DFT results

At the HSE06 hybrid DFT level, B3 ZnO shows a computed band gap of 2.41 eV. As measured, it has a band gap of 3.27 eV (zinc blende).
According to HSE06 hybrid DFT, LaHf₂CuP₄ [Cmcm] has a computed band gap of 0.00 eV.
At the HSE06 hybrid DFT level, Mg₂Te₃O₈ [C2/c] shows a computed band gap of 4.77 eV.
At the HSE06 hybrid DFT level, (NH₄)₃Zr₂(SO₄)F₉·2H₂O [C2/m] shows a computed band gap of 6.33 eV.
At the HSE06 hybrid DFT level, CdRhIO6 [P-31c] shows a computed band gap of 2.35 eV.
According to HSE06 hybrid DFT, SrCa₂BiN [P4/mmm] has a computed band gap of 0.83 eV.
At the r2SCAN meta-GGA level, Pd₅BiSe [P4/mmm] shows a computed band gap of 0.00 eV.
According to HSE06 hybrid DFT, CaLa2Cu2O6 [I4/mmm] has a computed band gap of 2.92 eV.
At the HSE06 hybrid DFT level, C₁₂H₈CuMo₃N₄O₁₁ [P-1] shows a computed band gap of 3.75 eV.
According to r2SCAN meta-GGA, 4H-Cu [P6₃/mmc] has a computed band gap of 0.00 eV. In experiments on Cu (Fm-3m), the band gap is 0 eV (a metal, no gap).
At the HSE06 hybrid DFT level, K₂Tl₂PbCl₆ [C2/m] shows a computed band gap of 4.13 eV.
According to HSE06 hybrid DFT, Sn₃Bi₂As₆ [R3m] has a computed band gap of 0.00 eV.
At the HSE06 hybrid DFT level, Ba2FeAs2 [Ibam] shows a computed band gap of 0.42 eV.
At the r2SCAN meta-GGA level, PdAgZn₄ [C2/m] shows a computed band gap of 0.00 eV.
At the r2SCAN meta-GGA level, La₂CoGe₃ [P6/mmm] shows a computed band gap of 0.00 eV.
According to HSE06 hybrid DFT, Na₅RhO₄ [C2/m] has a computed band gap of 1.84 eV.
At the HSE06 hybrid DFT level, K2(PF6)Br [C2/m] shows a computed band gap of 5.95 eV.
At the HSE06 hybrid DFT level, LiCoC4O4 [P-43m] shows a computed band gap of 5.39 eV.
According to HSE06 hybrid DFT, C₄H₁₂N₂NiO₆S₂ [P2₁/c] has a computed band gap of 5.13 eV.
At the HSE06 hybrid DFT level, Nb₂Ru₃Sn₂ [R3m] shows a computed band gap of 0.71 eV.
According to HSE06 hybrid DFT, C10H8Cl2O4 [P-1] has a computed band gap of 4.35 eV.
At the GW (G₀W₀@r²SCAN) level, MgCdSeS [R3m] shows a computed band gap of 2.88 eV.
According to HSE06 hybrid DFT, C₂₀H₁₄BrClN₂O₂ [P-1] has a computed band gap of 3.35 eV.
According to HSE06 hybrid DFT, ZrSnGe₂O₇ [C2] has a computed band gap of 4.11 eV.